Nd(SeO3)Cl (Pnma): theory against experiment

Volume: calculated: r²SCAN 16.99 Å³/atom | expt.: 16.87 Å³/atom (diffraction)